Computed values

According to r2SCAN meta-GGA, MgAgGaTe3 (Cm) has a lattice constant a of 14.82 Å, a lattice constant b of 4.439 Å, a lattice constant c of 6.433 Å, a density of 5.083 g/cm³, a mean distance to the nearest neighbour of 2.674 Å and a β of the conventional cell of 115.5 °. According to GGA-PBEsol, CaMgGe2Al (I-4m2) has a lowest optical phonon at the zone centre (negative if imaginary) of 89.50 cm⁻¹, a resistivity from phonons at 300 K (in the basal plane) of 53.61 μΩ cm, a resistivity from phonons at 300 K (along c) of 15.79 μΩ cm, an electron-phonon coupling constant λ of 0.601 and an electrons' mean free path at 300 K of 6.066 nm. At the PBEsol+D3(BJ) level, Al3Ga2Sb2As3 (Cm) ((001) biaxial strain, ε = +0.5%) shows a calculated smallest direct gap of 0.861 eV. According to r2SCAN meta-GGA, Sn3SeTe2 (C2/c) (lattice fixed to that of Pb3SeTe2) has a calculated smallest direct gap of 0.165 eV. At the HSE06 hybrid DFT level, Ni5SiP (P4/mmm) shows a calculated band gap of 0.00 eV. At the HSE06 hybrid DFT level, Sb2ScAlO6 (R3m) shows a calculated band gap of 4.42 eV. According to r2SCAN meta-GGA, BaIn2O2 (I41/amd) has a lowest optical phonon at the zone centre (negative if imaginary) of -296.1 cm⁻¹. When GeF4 (I-43m) is measured, the volume is 16.50 Å³/atom (diffraction). According to MACE-MPA-0+D3(BJ) (machine-learned potential), GeF4 (I-43m) has a volume of 17.5 Å³ per atom. When BN (hexagonal (layered), P63/mmc) is measured, the smallest direct gap is 6.42 eV (film, 300 K, photocurrent excitation spectroscopy). At the HSE06 hybrid DFT level, r-boron nitride (R3m) ((0001) biaxial strain, ε = -1%) shows a calculated smallest direct gap of 6.185 eV. At the r2SCAN+D4 level, SrZn2GaSi (I4mm) (+2.4% [100] uniaxial strain, lateral dimensions fixed) shows a density of states within about 0.2 eV of the Fermi level of 0.240 states/eV per atom, an energy relative to the unstrained cell of 4.163 meV/atom and a uniaxial stress, positive in tension of 2.901 GPa. According to AM05, MnTl12 (Im-3) has a density of states within about 0.4 eV of the Fermi level of 0.546 states/eV per atom, a spin polarisation near the Fermi level of -16.98 % and a largest spin moment on one atom of 3.945 μB. According to r2SCAN meta-GGA, Hf3Co4Zn (R-3m) (remark: without LO-TO splitting) has a highest zone-center phonon of 222 cm⁻¹. At the HSE06 hybrid DFT level, Na2Ag2SeTe (P-6m2) (remark: doubtful: it includes the strain energy of another functional's geometry) shows a formation energy of -0.66 eV per atom. As measured, NiTe2 (P-3m1) has a volume of 22.94 Å³/atom (diffraction). At the DFT-LDA level, 1T-NiTe2 (P-3m1) shows a volume of 21.3 Å³ per atom. At the HSE06+D3(BJ) level, Cu2SnCl6 (R3) shows a formation energy of -0.89 eV per atom. According to r2SCAN meta-GGA, KBa2ReO6 (Fm-3m) has an electron effective mass of 0.91 electron masses.